{"compound": "4H-SiC", "space_group": "P63mc, no. 186", "system": "uniaxial [0001] strain of -3%", "method": "MEAM (force field)", "energy difference ΔE with respect to the unstrained lattice [meV atom⁻¹]": 16.81, "σ (uniaxial, tension positive) [GPa]": -16.82}
{"compound": "HfPbO2S", "space_group": "P4/mmm, no. 123", "system": "external pressure of 6 GPa", "method": "GGA-PBE", "lowest ω_opt(Γ) (< 0 if imaginary) [1/cm]": -167.3}
{"compound": "GaInNAs", "space_group": "R3m, no. 160", "method": "GGA-PBE", "remark": "without LO-TO splitting", "top zone-centre optical mode [1/cm]": 522}
{"compound": "SnSi3O8", "space_group": "C2/m, no. 12", "system": "-0.5% equibiaxial strain in (100)", "method": "r²SCAN", "maximum first-shell Si–neighbour separation r_max [angstrom]": 1.878, "relative change in the (100) interplanar spacing [%]": 0.497}
{"compound": "KNaTa2S6", "space_group": "P4/mmm", "system": "at 4 GPa", "method": "GGA-PBE", "remark": "doubtful", "electronic density of states near the Fermi level (within about 0.2 eV) [states/eV per atom]": 0.297}
{"compound": "GeS2", "space_group": "Pa-3, no. 205", "system": "cell parameters taken from SnS2", "method": "GGA-PBE", "electronic density of states near the Fermi level (within about 0.4 eV) [states/eV per atom]": 0.739}
{"compound": "PtMn3", "space_group": "P63/mmc, no. 194", "system": "uniaxial [1-100] strain of +4.5%", "method": "LDA", "D(EF) [states/eV per atom]": 0.522, "energy difference ΔE with respect to the unstrained lattice [meV atom⁻¹]": 26.88, "σ (uniaxial, tension positive) [GPa]": 16.33}
{"compound": "WRuO4", "space_group": "Pmmm", "method": "GGA-PBE", "D_calc [g/cm3]": 8.709, "average nearest-neighbour interatomic distance [angstrom]": 1.970, "lattice parameter a [angstrom]": 2.814, "length of lattice vector b [angstrom]": 6.876, "length of lattice vector c [angstrom]": 6.877, "average Ru-site bond length (6 nearest neighbors) [angstrom]": 2.028}
{"compound": "Al2AsSb", "space_group": "P3m1", "method": "r²SCAN", "polycrystalline shear wave velocity [km/s]": 3.030, "Debye temperature (elastic) [K]": 338.1}
{"compound": "GeF4", "space_group": "I4/mmm, no. 139", "method": "HSEsol", "computed smallest direct gap [eV]": 6.187}
{"compound": "In2SrSbP", "space_group": "P63mc, no. 186", "method": "rev-vdW-DF2", "volume per atom [Å3/atom]": 30.9}
{"compound": "Zr3Ge3N8", "space_group": "C2, no. 5", "system": "-1% equibiaxial strain in (100)", "method": "SevenNet-l3i5 (machine-learned potential)", "volume per atom [Å3/atom]": 12.9}
{"compound": "ZnMgO2", "space_group": "P-3m1, no. 164", "system": "uniaxial [11-20] strain of +2.4%", "method": "r2SCAN+D3(BJ)-ATM", "volume per atom [Å3/atom]": 9.5}
{"compound": "NaLiNb2O6", "space_group": "R3", "method": "optB88-vdW", "hole effective mass (harmonic mean over directions) [m0]": 2.507}
{"compound": "NaInO", "space_group": "P4/mmm, no. 123", "system": "+2.4% equibiaxial strain in (001)", "method": "GGA-PBEsol", "volume per atom [Å3/atom]": 17.3}
{"compound": "SrZn2P2", "space_group": "P-3m1", "method": "PBE+rVV10L", "computed bandgap [eV]": 0.81, "measured": "band gap 1.7 eV (powder, diffuse reflectance)"}